Computed values

Formula & Symmetry & System & Theory & Remark & Result & experimental value \\
\hline
beta-N$_{4}$Si$_{3}$ & - & (Si$_\text{N}$–Vac$_\text{N}$) defect complex, charge +1, spin 1/2, on the N site with 3 Si at a mean 1.73 Å and the N site with 3 Si at a mean 1.74 Å, about C1 symmetry, nucleus: Si with 1 N at 1.94 Å and 3 Si at 2.17 to 2.22 Å, part of the defect, 3.6 Å from the atom with the most spin & HSE06 & - & atomic spin population (Voronoi partitioning) 0.008 electrons; integrated s spin density inside the atomic PAW sphere -0.001 electrons; p-projected spin magnetization within the atom's PAW sphere -0.002 electrons; d-orbital spin population in the atom's PAW sphere 0.002 electrons & - \\
α-cristobalite SiO$_{2}$ (101) with silanol number α$_{OH}$ = 4.9 nm⁻² (single silanols) & - & C atom (in a molecule with no bond to the surface; bonded to 3 H and N; one of 6 alike) of intact adsorbed SiH(NMe2)3, coverage 0.61 × 10¹⁴ cm⁻² & r2SCAN on r2SCAN+rVV10 geometries & - & ground-state q$_{Bader}$(C) 0.42 e; final-state Bader charge of C, including the core-hole charge -0.74 e; increase in the adsorbate's Bader electron population with the core hole (an overestimate of the charge transfer) 0.05; spread of initial-state C 1s binding-energy shifts over like sites (maximum minus minimum) 0.30 eV & - \\
CH$_{2}$CCH$_{2}$* on Mo(321) & - & - & r2SCAN+rVV10//rev-vdW-DF2 & the same calculation in rev-vdW-DF2 missed its lab check on binding energies & harmonic Gibbs free energy of adsorption at 10 Pa and 200 °C -2.13 eV; harmonic Gibbs free energy of adsorption at 10 Pa and 300 °C -1.85 eV; harmonic Gibbs free energy of adsorption at 10 Pa and 400 °C -1.58 eV & - \\
hafnon (HfO$_{4}$Si) & - & point defect La$_\text{Hf}$, ground-state configuration in each charge state & HSEsol & the supercell may bias an open shell's anisotropy; not checked against measurements & minimum eigenvalue of the elastic dipole tensor P(q = +1), electron chemical potential at the VBM (positive for a defect that expands the host) 25.3 eV; P$_{2}$ (principal elastic dipole components ordered P$_{1}$ ≤ P$_{2}$ ≤ P$_{3}$, positive = expansive), q = +1, E$_{F}$ = E$_{VBM}$ 25.9 eV; maximum eigenvalue of the elastic dipole tensor P$_{ij}$ for q = +1 and E$_{F}$ = E$_{VBM}$ (positive = expansive) 36.7 eV & - \\
zinc-blende BP & F-43m & interstitial Mo & r2SCAN with HSE06 band edges & a lower state may be missing; a charge may not be stable & maximum stable charge state 2 e & - \\
polar o-phase (Pca21) Hf$_{0.5}$Zr$_{0.5}$O$_{2}$ (011) film with 8 layers of metal ions and vacuum on both sides & - & polar axis c, Hf and Zr in alternate planes, at +1.5% biaxial strain, with 1 × (OH⁻ added on the positive face and H⁺ added on the negative face) per 39 Å² cell & HSE06 on r2SCAN+rVV10 geometries & not checked against measurements & surface energy σ (mean of both faces, relative to the equally strained crystal and free H2O at 0 K) 1.11 J m-2; energy relative to the bulk monoclinic (P21/c) phase without strain and free H2O at 0 K 418.3 meV per cation; parent-crystal energy at the film's strain, referenced to the bulk monoclinic P21/c phase at zero strain 83.2 meV per cation & - \\
amorphous Ga2O3 & - & Ga atom (with a share of the trapped electrons; neighbours O at 1.96, 1.97, 1.98 and 2.17 Å; nearest metal Ga at 2.52 Å; 1.72 Å from the defect) at an O vacancy (charge 0; the missing O was bonded to 3 Ga; nearest metals Ga at 1.3 Å, Ga at 1.7 Å, Ga at 2.4 Å, Ga at 3.3 Å and Ga at 3.7 Å) & LAK ΔSCF on r2SCAN geometries & not checked against measurements; a learned potential made the glass & ΔE$_{B}$(Ga 2p) with respect to the pristine-film Ga average -0.37 eV & - \\
HfAl$_{2}$O$_{5}$ in non-crystalline form & - & reaction Hf-O + H2O → Hf-OH + H-O of one molecule with one Hf-O bond, at one 3.89 Å bond picked for a low transition state and for a low product, with the attacked Hf bonded to 6 O, and the leaving O to 1 Al and 2 Hf at angles of 64°, 67° and 134° to the bond, with the molecule beside it, before it reacts & r2SCAN+rVV10 & a learned potential made the glass; other bonds change too & net Bader charge of the hafnium atom under attack 2.63 e; q$_{Bader}$(leaving O) -1.47 e; Bader effective charge of the O atom originating from the molecule -1.38 e; q$_{Bader}$(transferred H) 0.67 e & - \\
shorted MIM structure with rhodium-terminated RhAl(001) plates and a (001)-oriented P4mm BaTiO$_{3}$ insulator & - & 17 cation planes thick, ending in TiO2, CsCl-type RhAl strained to fit the film, abrupt single-domain model, at the interface that the polarization points away from & r2SCAN+rVV10 & not checked against measurements; the electrode is strained by up to 5.7% & interplanar distance from the film's interfacial cation layer to the nearest electrode plane 2.17 Å; buckling of the first electrode layer 0.00 Å; Bader charge summed over the near half of the electrode, per interface area 0.98 e/nm²; average net charge on the film's outermost oxygen atoms from Bader analysis -1.19 e; max. height of film O above the film's terminating cation layer 0.08 Å & - \\
reaction NH3* + Cl* → NH2* + HCl* on Si-terminated ZrSi2(021) (axes c < a < b) & - & - & RPBE//rev-vdW-DF2 & not checked against measurements & reaction energy at infinite separation of the adsorbed species 0.93 eV & - \\
2H-MoSe$_{2}$ & - & point defect P$_\text{i}$, each chemical potential set to the energy per atom of the pure element & HSE06 & a lower state may be missing; not checked against measurements & formation energy (E$_{F}$ = E$_{g}$/2) 2.44 eV; energetically most favorable charge state, Fermi level halfway between VBM and CBM -1 e; E$_{form}$ at the VBM (q = 0) 2.78 eV; E$_{form}$ at the VBM (q = -1) 3.15 eV & - \\
ScOsGe & P-62m & - & r2SCAN & - & lattice parameter a 6.967 Å; c-axis lattice parameter 3.439 Å & a = 6.928 Å \\